Computed values

Formula & Space group & System & Theory & Remark & Result & experimental value \\
\hline
Ge1 O6 Si2 & #5 & - & PET-OMat-S (machine-learned potential) & without LO-TO splitting & highest phonon wavenumber at q = 0 (without LO–TO splitting) 1093 cm⁻¹ & - \\
ordered In0.25Ga0.25Al0.5Sb & #115 & - & DFT (PBE) & without LO-TO splitting & highest phonon wavenumber at q = 0 (without LO–TO splitting) 314 cm⁻¹ & - \\
Hf2 O9 Sr3 Zr1 & #123 & (001) in-plane biaxial strain of +3% & DFT (PBE) & - & calculated band gap 3.32 eV & - \\
La2 O4 Zn1 & #64 & - & DFT (PBE) & - & atomic volume 14.4 Å3/atom & - \\
α-CsCl & - & (001) in-plane biaxial strain of +0.5% & revPBE & - & strain-induced change in total energy 0.224 meV per atom; average in-plane stress (tensile positive) 0.188 GPa & - \\
Ta2CrN3 & P-62m & - & MACE-MPA-0 (machine-learned potential) & - & lowest optical-branch frequency at the BZ center (negative for an imaginary mode) -134.0 cm⁻¹ & - \\
WS3 & P6/mmm & - & DFT (PBEsol) & - & calculated density 4.263 g/cc; average nearest-neighbor distance 2.323 Å; cell length a 9.028 Å; unit-cell edge length c 4.637 Å; avg. NN distance at the S site (2 neighbors) 2.325 Å & - \\
ordered In0.75Ga0.25P0.75Sb0.25 & #6 & -1% [010] uniaxial strain & hybrid DFT (HSE06) & doubtful: the step to a band edge, which was taken from another method's bands, may not hold here & calculated band gap 0.00 eV & - \\
rock salt CuO & - & - & SevenNet-0 (machine-learned potential) & - & atomic volume 9.5 Å3/atom & CuO (C2/c): volume = 9.85 Å³/atom (diffraction) \\
Al1 La2 O6 Sc1 & #12 & (100) in-plane biaxial strain of +3% & MACE-MPA-0 (machine-learned potential) & - & strain-induced change in total energy 22.22 meV per atom; average in-plane stress (tensile positive) 9.325 GPa & - \\
ordered Mg0.2Cd0.4Zn0.4Te & #44 & (001) in-plane biaxial strain of +1% & DFT (LDA) & - & me* 0.08 mₑ & - \\
ordered In0.25Ga0.25Al0.5N & #111 & - & DFT (PBEsol) & - & lowest optical-branch frequency at the BZ center (negative for an imaginary mode) 150.4 cm⁻¹ & - \\
ScBiTi2O6 & R3 & - & r2SCAN+rVV10 & - & formation energy from the elements -2.84 eV atom⁻¹ & - \\
Cd1 S1 Se1 Sn1 & - & nanosheet, isotropic in-plane strain of +0.8% & DFT (PBEsol) & - & average nearest-neighbor distance 2.555 Å; vertical distance between the top and bottom atoms 2.698 Å; min. Cd–1NN distance 2.489 Å; distance from Cd to its farthest first-shell neighbor 2.594 Å & - \\
ordered Ga1.5Al0.5O3 & #8 & - & DFT (PBEsol) & - & atomic volume 10.2 Å3/atom & - \\
ordered Zr0.5Ti0.5S0.5Se1.5 & #156 & 3 GPa & rev-vdW-DF2 & - & electronic density of states near the Fermi level (within about 0.2 eV) 0.234 states/eV per atom & - \\
Bi3 Se1 Te2 & #156 & - & PBE+D3(BJ) & doubtful: the gap is so narrow that the bands may be crossed or inverted & calculated band gap 0.03 eV & - \\
YTaO4 & P-4m2 & - & DFT (r2SCAN) & doubtful & me* 0.74 mₑ & - \\
ordered Mg0.5Hg0.5I2 & #115 & (001) in-plane biaxial strain of -1.5% & GW (G0W0 from LDA) & - & calculated Eg^dir 2.937 eV & - \\
ordered RuGe0.25Si0.75 & #146 & - & PET-OMat-S (machine-learned potential) & - & Hill shear modulus 83.09 GPa; aggregate Young's modulus Y (VRH) 217.2 GPa; elastic stiffness constant C11 321.9 GPa; elastic stiffness constant C12 133.4 GPa; elastic stiffness constant C13 110.3 GPa; elastic stiffness constant C33 334.9 GPa & - \\
Ga2PAs & Pmn21 & +2% biaxial strain in the (001) plane & DFT (LDA) & - & strain-induced change in total energy 6.670 meV per atom; average in-plane stress (tensile positive) 2.521 GPa & - \\
B3 ZnO & - & - & r2SCANh & - & calculated Eg^dir 2.026 eV & band gap = 3.27 eV (zinc blende) \\
ordered Ti0.5Zr0.5S2 & #164 & (0001) in-plane biaxial strain of -2.4% & PBE+D3(BJ) & - & strain-induced change in total energy 13.55 meV per atom; average in-plane stress (tensile positive) -4.128 GPa & - \\
As3 Ga4 In3 Sb4 & #160 & +3% [0001] uniaxial strain & MACE-MPA-0+D3(BJ) (machine-learned potential) & - & atomic volume 29.1 Å3/atom & - \\
O4 Si1 Ti1 & #5 & biaxially strained by +2% in the (010) plane, cell otherwise fixed & MACE-MPA-0 (machine-learned potential) & - & strain-induced change in total energy 4.504 meV per atom; average in-plane stress (tensile positive) 2.273 GPa & - \\
wurtzite InP & P63mc & - & LAK & - & me* 0.10 mₑ & InP (P63mc): electron mass = 0.078 m_e (nanostructure, along c, magneto-photoluminescence up to 29 T) \\
L12 Fe3Ga & Pm-3m & - & DFT (PBEsol) & - & atomic volume 11.7 Å3/atom & volume = 12.67 Å³/atom (diffraction) \\
InGaAlN3 & Cm & -2.4% uniaxial strain along [100] & DFT (PBE) & - & strain-induced change in total energy 5.459 meV per atom; longitudinal stress in uniaxial tension (+) or compression (−) -5.660 GPa & - \\
As1 Mg1 O6 V1 & #8 & - & DFT (r2SCAN) & doubtful & hole effective mass (harmonic mean over directions) 4.296 mₑ & - \\
Co1 Cu2 Se4 Sn1 & #5 & (001) in-plane biaxial strain of +3% & DFT (PBE) & - & largest single-site spin moment (m_max) 2.078 μ_B; strain-induced change in total energy 12.64 meV per atom; average in-plane stress (tensile positive) 2.862 GPa & - \\
Nb1 Si2 Ti1 & #47 & - & DFT (PBE) & - & electronic density of states near the Fermi level (within about 0.2 eV) 0.582 states/eV per atom; avg. Fermi velocity vF 4.651 10⁵ m/s & - \\
Zr2Fe2AsI & R3m & at 10 GPa & DFT (PBEsol) & - & atomic volume 16.4 Å3/atom & - \\